First-principles data

Compound, Symmetry, Case, Method, Theoretical band gap [eV], experimental value
TiV4W, F-43m, -, HSE06 hybrid DFT, 0.0, -
strontium cadmium iodide (Sr2CdI6), P-31m, -, B1WC, 3.5, -
cubic rhenium trioxide, -, +0.5% axial strain in the [111] direction, GGA-PBEsol, 0.0, "unstrained ReO3 (Pm-3m): band gap = 0 eV (metallic, no gap)"
MoNb3C2N2, P4/mmm, -, HSE06 hybrid DFT, 0.0, -
Na2MgBrClI2, Immm, -, HSE06 hybrid DFT, 4.3, -
CLYC (CLYC), -, -, DD-r2SCANH, 8.2, band gap = 7.5 eV (estimate from optical spectroscopy)
Sc2O2Te, P-3m1, -, TASK, 0.3, -
Sc3CoAl3Sn2 intermetallic, P-62m, -, r2SCAN meta-GGA, 0.0, -
vanadium palladium selenide (VPd3Se4), P-43m, at the lattice parameters of VNi3Se4, r2SCAN meta-GGA, 0.0, -
strontium silver tin phosphide (Sr3Ag2Sn2P4), P-3m1, at the lattice parameters of Sr3Ag2Zn2P4, HSEsol, 0.0, -
Ti2Nb3 intermetallic, R-3m, at the lattice parameters of Ti2W3, r2SCAN meta-GGA, 0.0, -
Cs2MoOF5, I4mm, -, PBEsol0, 4.0, -
TaNb intermetallic, Fd-3m, -, LDA (VWN), 0.0, -
gold gallium sulfide (AuGaS2), P4_2/m, at the lattice parameters of AuAlS2, DD-RSH-CAM, 4.6, -
Ba4BiSb3O10, P1, -, LMBJ, 2.6, -
TaAl2, Pmmn, -, HSE06 hybrid DFT, 0.0, -